Simulation summary

When Sr7Cr2O11 (space group I4/mmm) is calculated with r2SCAN+U, the volume per atom is 14.3 Å³/atom.

We ran r2SCAN+rVV10 on ZnF2 (space group R-3m) (no spin) and found that its volume per atom is 11.3 Å³/atom. Measurements on ZnF2 (P42/mnm) find a volume of 11.55 Å³/atom (diffraction).

When LaZn3 (space group Cmcm) is calculated with DFT-PBE, the volume per atom is 20.6 Å³/atom.

When NaBiTi2O6 (bismuth sodium titanate) (space group #99) is calculated with r2SCAN+rVV10, the volume per atom is 11.6 Å³/atom.

When CuCo4O5 (space group #12) is calculated with r2SCAN+U, the volume per atom is 9.7 Å³/atom.

When TlAs4O6F (space group #1) is calculated with rev-vdW-DF2, the volume per atom is 19.3 Å³/atom.

We ran r2SCAN+U on NiSiO3 (space group R-3) and found that its volume per atom is 8.7 Å³/atom.

When IO2 (iodine dioxide) (space group #43) is calculated with r2SCAN+D4, the volume per atom is 18.7 Å³/atom. In experiments on IO2 (P21/c), the volume is 16.22 Å³/atom (298 K, diffraction).

When BaSrVO4 (space group #9) is calculated with r2SCAN+U, the volume per atom is 16.9 Å³/atom.

When ordered MgHf0.5Ti0.5O3 (space group #146) is calculated with r2SCANh, the volume per atom is 10.7 Å³/atom.

We ran r2SCAN+D4 on P14S6 (space group #1) and found that its volume per atom is 23.9 Å³/atom.

We ran DFT (r2SCAN) on CsLiCd2S3 (space group P2221) and found that its volume per atom is 26.0 Å³/atom.

We ran DFT (r2SCAN) on Cs3Ru2O8 (space group #166) and found that its volume per atom is 21.1 Å³/atom.

We ran DFT (r2SCAN) on HfNi5 (space group #216) and found that its volume per atom is 12.0 Å³/atom.

When LiMgTl2 (space group #166) is calculated with DFT (r2SCAN), the volume per atom is 23.5 Å³/atom.

When MnRuOs3 (space group #63) is calculated with DFT (r2SCAN), the volume per atom is 13.6 Å³/atom.

We ran DFT-PBE on NaSnAs (space group P63mc) and found that its volume per atom is 29.0 Å³/atom.

We ran DFT (r2SCAN) on double perovskite Ba2HoOsO6 and found that its volume per atom is 14.6 Å³/atom.

We ran DFT (r2SCAN) on LiGe (space group #88) and found that its volume per atom is 17.1 Å³/atom. In the lab, it shows a volume of 17.23 Å³/atom (293 K, diffraction).

When TlF2 (space group #123) is calculated with hybrid DFT (HSE06), the volume per atom is 16.2 Å³/atom.

When K2AuRhCl6 (space group #225) is calculated with r2SCAN+rVV10, the volume per atom is 24.3 Å³/atom.

When NiRe2O6 (space group #14) is calculated with DFT (r2SCAN), the volume per atom is 10.6 Å³/atom.

We ran DFT-PBE on ordered Ba0.5Sr0.5O3 (space group #200) and found that its volume per atom is 15.0 Å³/atom.

When TiTa3C4 (space group #139) is calculated with DFT (r2SCAN), the volume per atom is 10.9 Å³/atom.